{"formula": "Ta3NbV6Si6", "sg": "Amm2", "xc": "PBEsol", "ΔHf [eV atom⁻¹]": -0.66}
{"formula": "MgCd2ZnS4", "sg": "No. 111", "xc": "r2SCAN", "ΔHf [eV atom⁻¹]": -1.05}
{"formula": "La2Sb", "sg": "No. 129", "xc": "r2SCAN-L", "remark": "doubtful: it includes the strain energy of another functional's geometry", "ΔHf [eV atom⁻¹]": -0.99, "measured": "La2Sb (I4/mmm): formation enthalpy -293.8 kJ/mol (300 K, direct-reaction isoperibol calorimetry)"}
{"formula": "HgZnTe2", "sg": "I-42d", "xc": "LDA", "remark": "doubtful: it includes the strain energy of another functional's geometry", "ΔHf [eV atom⁻¹]": -0.27}